Simulation summary

We ran r2SCAN on ordered Ta0.5Nb0.5Au4Ag [P4/mmm, no. 123] (under uniaxial strain of +0.75% in the [001] direction) and found that its volume is 17.5 Å³/atom.
We ran mTASK on BaPbAg2Te2F2 [P4mm] and found that its average electron effective mass is 0.84 m_0.
We ran HSE06+D3(BJ) on W3S2Se2Te2 [P3m1, no. 156] ((0001) in-plane biaxial strain of -1%) and found that its calculated smallest direct gap is 0.782 eV, its strain energy E_s is 3.525 meV per atom and its average of the two in-plane principal stresses (tension taken as positive) is -2.764 GPa.
When X2 phase yttrium orthosilicate (+1.5% biaxial strain in (010), no Poisson relaxation) is calculated with PBEsol, the strain energy E_s is 4.506 meV per atom and the average of the two in-plane principal stresses (tension taken as positive) is 3.881 GPa.
When Ta2B [I4/mcm] (+3% uniaxial strain along [100], other dimensions held) is calculated with r²SCAN-L, the mean density of states in a window of roughly ±0.2 eV centred on E_F is 0.469 states/eV per atom.
We ran r²SCAN-L on Ta4Mo3 [P6/mmm] and found that its volume is 17.6 Å³/atom.
When Pd3Ni3GeSi5 [P4mm, no. 99] (under uniaxial strain of -2.4% in the [110] direction) is calculated with HSE06, the mean density of states in a window of roughly ±0.4 eV centred on E_F is 0.229 states/eV per atom, the strain energy E_s is 6.178 meV per atom and the σ_uniaxial (tensile > 0) is -6.296 GPa.
We ran PBEsol on CuSiO3 (copper metasilicate) [R3c, no. 161] and found that its volume is 8.4 Å³/atom. Measurements on CuSiO3 (R-3) find a volume of 15.50 Å³/atom (diffraction).
When ScICl [C2/m] is calculated with LDA, the mean density of states in a window of roughly ±0.4 eV centred on E_F is 0.766 states/eV per atom.
We ran r2SCAN on Ca3Y [Cmmm, no. 65] (under an applied pressure of 2 GPa) and found that its mean density of states in a window of roughly ±0.2 eV centred on E_F is 1.583 states/eV per atom and its mean magnitude of the group velocity on the Fermi surface is 1.850 10⁵ m/s.
When FePd3Ni4 [I4/mmm, no. 139] is calculated with PBEsol, the mean density of states in a window of roughly ±0.2 eV centred on E_F is 0.979 states/eV per atom, the electron spin polarization in an energy window around E_F is -61.27 %, the polycrystalline shear modulus in the Voigt-Reuss-Hill approximation is 91.67 GPa, the Hill Young's modulus E_H is 240.4 GPa, the elastic modulus C11 is 295.5 GPa and the elastic modulus C12 is 169.2 GPa.
We ran PBEsol on Sc4AsSe3 [I4/mmm, no. 139] (remark: without LO-TO splitting) and found that its highest optical phonon frequency at Γ is 266 cm-1.
We ran PBEsol on Zn4S3Se [P3m1] and found that its calculated energy gap is 1.58 eV.
When a two-dimensional crystal of GeSeTe (ε_biax = +1% in plane) is calculated with vdW-DF-cx (remark: doubtful), the work function Φ is 5.41 eV.
We ran r2SCAN on Ga5Al3NSb7 [Pmm2, no. 25] and found that its mean density of states in a window of roughly ±0.4 eV centred on E_F is 0.114 states/eV per atom.
We ran PBEsol on In4AlP3As2 [Imm2] and found that its calculated energy gap is 0.37 eV.